* NiAs-type PtSn (P63/mmc), shear strain of +1.2% between the [11-20] and [1-100] directions: PET-MAD-S 1.6 (machine-learned potential) energy relative to the unstrained structure 0.216 meV per atom, shearing stress 0.301 GPa
* monoclinic C10H6Al2F4N4 (C2/m), lattice parameters set to C10H6Ga2F4N4 values: DFT (LDA) computed bandgap 3.8 eV
* cubic BaPbGe2O6 (Fm-3m): hybrid DFT (HSE06) mean atomic volume 12 A^3/atom
* Fe2Pt2Ni3 (Cmmm), +0.5% uniaxial strain along [100]: DFT-PBEsol total magnetic moment per atom 1.1 Bohr magnetons per atom
* NaCaTlSn (F-43m): rev-vdW-DF2 mean atomic volume 27 A^3/atom
* Mn2Rh3Ge (P-3m1), at 3 GPa: hybrid DFT (HSE06) mean density of states in a window of roughly ±0.2 eV centred on EF 0.176 states/eV per atom, spin polarization P close to the Fermi level 17.85 %, maximum local spin moment 4.160 μB
* cubic VRu2Ga (Pm-3m): MS0 mean atomic volume 13 A^3/atom
* MgZrFeGe2 (C2/m): hybrid DFT (HSE06) mean density of states in a window of roughly ±0.2 eV centred on EF 0.400 states/eV per atom
* triclinic Li4AlGa3O8 (P1): MACE-MPA-0 (machine-learned potential) compression modulus 87 GPa
* trigonal Pb3Sn3S4Se2 (P3m1), under uniaxial strain of -2% in the [11-20] direction: r2SCAN+SOC (remark: doubtful: the cells may differ in a second way, such as a distortion that only some of them made, so their differences needn't come from the stated change) mean atomic volume 27 A^3/atom
* monoclinic Na3CrH6 (C2/m): TM maximum local spin moment 2.867 μB
* orthorhombic Mn2IrCo2PdGa2 (Fmm2): MACE-MPA-0 (machine-learned potential) polycrystalline transverse sound velocity 2.450 km/s, Debye temperature (elastic) 345.3 K
* Ca2CdPBi (Cmc21): hybrid DFT (HSE06) mean atomic volume 27 A^3/atom
* tetragonal Y2Mn3CoPb4 (P-4m2): DFT (r2SCAN) (remark: not the ground state) maximum local spin moment 4.055 μB
* wurtzite gallium phosphide (P63mc), external pressure of 6 GPa: GLLB-SC computed bandgap 2.3 eV [observed: GaP (P63mc): band gap = 2.19 eV (nanostructure, film, 10 K, photoluminescence excitation)]
* triclinic HfZr2S2Te3Se (P1), Cm chemical order, 31% hetero-pairs: HSE06+D3(BJ) (remark: doubtful) computed bandgap 0.3 eV
* Cu2HgSnSSe3 (Cm), -1.5% uniaxial strain along [001], other dimensions held: hybrid DFT (HSE06) computed Eg (direct) 0.482 eV
* orthorhombic CaIrGaSn (Cmc21), external pressure of 0.5 GPa: HSE12s+SOC mean density of states in a window of roughly ±0.2 eV centred on EF 0.384 states/eV per atom
* RuO2 (Pa-3): DFT (r2SCAN) mean atomic volume 9 A^3/atom [observed: RuO2 (P42/mnm): volume = 10.45 Å³/atom (diffraction)]
* tetragonal Mn2Al (I4/mmm), +1% equibiaxial strain in (110), other strain components zero: DFT (r2SCAN) mean distance to the closest neighbouring atom 2.402 Å, smallest first-neighbour distance of aluminum 2.520 Å, maximum distance from Al to its first-shell neighbors 2.863 Å
* trigonal BaScRhO6 (P-31c): DFT-PBEsol mean atomic volume 15 A^3/atom
* rhombohedral ScCr2AlO6 (R3), under uniaxial strain of +1.6% in the [0001] direction: DFT (r2SCAN) total magnetic moment per atom 0.6 Bohr magnetons per atom
* rhombohedral Co2Pb5 (R-3m): WC mean density of states in a window of roughly ±0.2 eV centred on EF 0.730 states/eV per atom
* monoclinic Y3ScGa4O12 (Pm): hybrid DFT (HSE06) compression modulus 202 GPa
* trigonal V2MoS2Se4 (P3m1): DFT (r2SCAN) total magnetic moment per atom 0.2 Bohr magnetons per atom
* tetragonal Sc3Zn4 (I4/mmm): DFT-PBEsol single-crystal elastic constant C33 124.0 GPa, single-crystal elastic constant C44 70.02 GPa, ν (Hill average) 0.253, longitudinal sound velocity vl (polycrystalline) 5.127 km/s, polycrystalline transverse sound velocity 2.949 km/s, Debye temperature (elastic) 375.9 K
* orthorhombic Y4P3Bi (Cmmm): DFT-PBEsol mean atomic volume 24 A^3/atom
* trigonal MgCu3S3Te (P3m1): DFT (r2SCAN) E_form -0.5 eV atom⁻¹
* monoclinic Cu2ZrTe3 (P21/m): rev-vdW-DF2 E_form -0.5 eV atom⁻¹
* orthorhombic Mn2Ir5Rh5 (Pmmm): MACE-MPA-0 (machine-learned potential) mean atomic volume 14 A^3/atom
* orthorhombic K4AuH3 (Fmmm): DFT-PBEsol ρ 2.887 g cm⁻³, mean distance to the closest neighbouring atom 2.845 Å, cell length a 8.686 Å, unit-cell parameter b 11.80 Å, unit cell dimension c 15.99 Å, mean distance between the potassium site and the 6 closest atoms 2.971 Å
* tetragonal MgScAlTe4 (I-4), under uniaxial strain of +1% in the [110] direction: TASK computed bandgap 2.3 eV